First-principles data

| Compound | Space group | Case | Method | Calculated band gap [eV] | measured |
|---|---|---|---|---|---|
| tetragonal LiInO2 | I41/amd | - | WC | 1.9 | band gap = 4.0 eV (tetragonal, powder, UV-vis diffuse reflectance) |
| α-SnO | P4/nmm | sheet, 1 layer | PBE+D3(BJ) | 3.0 | SnO (P4/nmm): optical gap = 4.2 eV (nanostructure, 1 layer, electron energy-loss onset) |
| trigonal In2SeS | P3m1 | - | PBE+D3(BJ) | 0.5 | - |
| trigonal InAlPAs | P3m1 | (11-20) facet, 8.1 Å thick | HSE06@PBE | 2.1 | - |
| orthorhombic PbF2 | - | - | HSE06@PBE | 5.5 | PbF2 (phase not stated): band gap = 5.8 eV (300 K) |
| rhombohedral ZnHgSeTe | R3m | (11-20) facet, 6.4 Å thick | HSE06 | 1.9 | - |
| orthorhombic Ti2TaVSi4 | Pmmm | - | PBEsol | 0.0 | - |
| orthorhombic In2AlBSb4 | Pmm2 | - | LDA | 0.0 | - |
| monoclinic HfGeO4 | P21/c | - | r2SCAN0 | 5.6 | - |
| monoclinic Mn2AlAs | P21 | (100) facet, 9.4 Å thick | PBE | 0.0 | - |
| HfSSe | P3m1 | sheet, 2 layers | LDA | 0.6 | - |
| tetragonal Cs2BrI | P4/mmm | (110) facet, 15.5 Å thick | WC | 3.6 | - |
| CaCdF4 | P4/mmm | - | PBE0@PBE | 6.9 | - |
| cubic NiSiAs | F-43m | (110) facet, 9.9 Å thick | PBEsol | 0.0 | - |
| β-AlGaO3 | C2/m | (100) surface, 11.8 Å film | HSE06@PBE | 4.7 | AlGaO3 (alloy, R-3c): band gap = 6.45 eV (film, XPS energy-loss onset) |
| zinc-blende GaP | - | - | PBEsol | 1.5 | band gap = 2.35 eV (sphalerite, 298 K) |
| orthorhombic SiO2 | Pna21 | (010) facet, 7.1 Å thick | HSE06@PBE | 5.5 | bulk SiO2 (quartz, P3121): band gap = 9.0 eV (approximate) |
| monoclinic Ge5SSeTe3 | Cm | (010) facet, 4.1 Å thick | HSE06 | 1.4 | - |
| cubic RuRh3 | Pm-3m | - | LDA (VWN) | 0.0 | - |
| rhombohedral Ag2ClBr | R-3m | (11-20) facet, 3.9 Å thick | PBE+D3(BJ) | 1.9 | - |
| trigonal InGaAlAs3 | P3m1 | (11-20) facet, 6.2 Å thick | HSEsol | 0.9 | - |
| bcc Au | - | (110) facet, 4.6 Å thick | r2SCAN | 0.0 | bulk Au (Fm-3m): band gap = 0 eV (a metal, no gap) |
| tetragonal GeSiO4 | P-421m | (100) facet, 8.5 Å thick | PW91 | 3.2 | - |
| monoclinic HfTa4C5 | C2/m | (100) facet, 18.3 Å thick | PBE | 0.0 | - |